Simulation summary

According to r²SCAN+SOC, Mo substituting for Pd in PdSe2 in Pa-3 (1 in 8) (remark: doubtful: it includes the strain energy of another functional's geometry) has an energy of substitution of -0.2 eV.

According to HSE06 hybrid DFT, a gold-on-copper substitution (Au_{Cu}) in CuSiO3 (copper(II) metasilicate) in No. 51 (substituted fraction x = 1/6) (remark: not the ground state; doubtful: it includes the strain energy of another functional's geometry) has an energy of substitution of 3.1 eV.

According to r2SCAN meta-GGA, Ni substituting for Pd in PdAg5 in Cmmm (1 in 6) has an energy of substitution of 1.2 eV.

At the DFT-LDA level, Zr4Rh4In3Ga in Imm2 (remark: doubtful: it includes the strain energy of another functional's geometry) shows an E_form of -0.5 eV atom⁻¹.

At the r2SCAN meta-GGA level, YCuIn in No. 189 shows an E_form of -0.5 eV atom⁻¹.

At the evGW0@r²SCAN level, K3RbGe2I8 in No. 38 shows a calculated band gap of 1.3 eV.

According to r2SCAN meta-GGA, CaAu2Al in No. 62 has a calculated band gap of 0.0 eV.

According to HSE06 hybrid DFT, a (10-10) film of LaScPd2Ga2 (about 12 Å thick) has a calculated band gap of 0.0 eV.

At the r2SCAN meta-GGA level, an aluminum-on-silicon substitution (Al_{Si}) (6-fold site) in Sn2GeSi3N8 in No. 12 (substituted fraction x = 1/6) (remark: doubtful: the moment doesn't fit the electron count, so bands are partly filled on this k-mesh) shows a net spin magnetic moment per cell of 0.719 Bohr magnetons and a max. atomic spin moment ms of 0.109 Bohr magnetons.

At the LDA+U level, Ba5Nb4O15 in P-3m1 shows a calculated largest gap near EF of 2.568 eV and a calculated energy of the lowest unoccupied state relative to the highest occupied state of 2.568 eV. In the lab, it shows a band gap of 3.59 eV (powder, UV-vis diffuse reflectance).

According to r²SCAN+rVV10, ScIn2CrO6 in No. 146 has a max. atomic spin moment ms of 2.576 Bohr magnetons.

According to r2SCAN meta-GGA, GaAlSeS in P3m1 has an electron effective mass m* of 0.56 m₀.

At the HSE06 hybrid DFT level, the (100) facet of Sr2CuO2ClI in No. 107 (slab thickness = 7.9 Å) (remark: doubtful: it includes the strain energy of another functional's geometry) shows a surface energy σ of 0.6 J m⁻².

According to HSE06+D3, Ge4Ga4Bi4SeS3 in No. 156 has a density of 5.920 g/cm3, a mean nearest-neighbor separation of 2.492 angstrom, an a-axis lattice constant of 7.961 angstrom, a cell length c of 8.078 angstrom, an average distance from Se to its 3 nearest neighbors of 2.555 angstrom and an average distance from S to its 3 nearest neighbors of 2.445 angstrom.

According to SG4, TiRu3RhAl3 in P4mm (remark: doubtful) has a DOS within ~0.2 eV of EF of 0.594 states/eV per atom.

According to HSE06 hybrid DFT, the (11-20) facet of Rb4SeTe in No. 166 (slab thickness = 8.7 Å) has a calculated band gap of 2.2 eV.

At the rev-vdW-DF2 level, a neutral palladium monovacancy (V_{Pd}) in Ti2PdN in No. 166 (supercell size: 28 atoms) (remark: doubtful: the average over energy may be far from the value at the Fermi level itself, and can even change the other way) shows a DOS within ~0.4 eV of EF of 0.723 states/eV per atom.

At the r²SCAN+SOC level, Mg2Au9Zn in No. 123 (remark: doubtful) shows a DOS within ~0.4 eV of EF of 0.289 states/eV per atom.

At the r2SCAN meta-GGA level, NbCo4Ag in F-43m shows a DOS within ~0.4 eV of EF of 0.973 states/eV per atom, a spin polarization ratio near the Fermi energy of -49.24 % and a max. atomic spin moment ms of 1.773 Bohr magnetons.

At the r2SCAN meta-GGA level, the (10-10) facet of Zr3Ti3GeSi2 in No. 189 (slab thickness = 12.2 Å) shows a work function Φ of 3.6 eV.

At the PET-OMat-S (machine-learned potential) level, a neutral Co vacancy in Co3Si in Pm-3m (32-atom cell, Co-rich) shows a defect formation energy of 1.1 eV.

According to r²SCAN+SOC, the (100) surface of RbLi2F3 in Immm (3.8 Å film) has a surface energy σ of 0.5 J m⁻².

At the r2SCAN meta-GGA level, the (100) facet of ScCo4Sb2 in No. 136 (slab thickness = 7.3 Å) shows a calculated band gap of 0.0 eV.

According to HSE06 hybrid DFT, an aluminum-on-indium substitution (Al_{In}) (site 3 of 5) in In5Ga3P4As4 in No. 156 (substituted fraction x = 1/15) has a calculated largest gap near EF of 0.934 eV and a calculated energy of the lowest unoccupied state relative to the highest occupied state of 0.934 eV.